Q: What does HSE06 give for perovskite LaScO3 (uniaxial strain ∥ [010]: +2.4%)?
A: The theoretical lowest direct bandgap is 5.853 eV.
Experiment gives unstrained LaScO3 (Pnma) a band gap of 6.0 eV (onset of optical conductivity).

Q: What does r2SCAN+rVV10 give for MgPt2Al in P4/mmm, No. 123?
A: The ΔEf is -1.00 eV/atom.

Task: estimate the GFN1-xTB (tight binding) result for InGa2BAs4 in R3m.
Answer: volume per atom 21.6 Å³ per atom

Q: What does WC give for LuInO2F2 in Pc, No. 7?
A: The effective mass of electrons is 0.35 m_0.

Task: estimate the r2SCAN+D3(BJ) result for Ruddlesden–Popper Cs3Cd2Cl7.
Answer: theoretical bandgap 3.17 eV
Experiment gives Cs3Cd2Cl7 (Ruddlesden-Popper n=2, I4/mmm) an optical gap of 4.7 eV (nanostructure, diffuse reflectance UV-vis).

Task: estimate the HSE06 result for Pt2NiAl3 in R3m, No. 160.
Answer: frequency of the lowest Γ-point optical mode (negative values denote imaginary frequencies) 73.66 cm^-1

Task: estimate the EV93 result for Ag2ZnSiS2Se2 in Fmm2, No. 42.
Answer: effective mass of electrons 0.20 m_0

Q: What does PBEsol give for MgCrBr6 in R-3, No. 148?
A: The theoretical bandgap is 0.00 eV.

Q: What does evGW0@r2SCAN give for tetragonal SrHfO3 in I4/mcm, No. 140?
A: The theoretical bandgap is 6.38 eV.
When SrHfO3 (cubic perovskite, Pm-3m) is measured, the band gap is 6.1 eV.

Task: estimate the LDA result for orpiment (As2S3) in P21/c, No. 14 (remark: doubtful: it relaxed to a cell whose proportions differ from the given one's by over 8%).
Answer: theoretical lowest direct bandgap 1.422 eV
In experiments on As2S3 (phase not stated), the smallest direct gap is 2.8 eV (single crystal, absorption).

Task: estimate the PBEsol result for MgGeN2 in P3m1, No. 156 (uniaxial strain ∥ [0001]: -2%).
Answer: strain energy 3.892 meV/atom and uniaxial stress (+ tensile, − compressive) -4.975 GPa

Q: What does HSE06 give for KNa2AuSe2 in Pnnm, No. 58?
A: The effective mass of electrons is 0.62 m_0.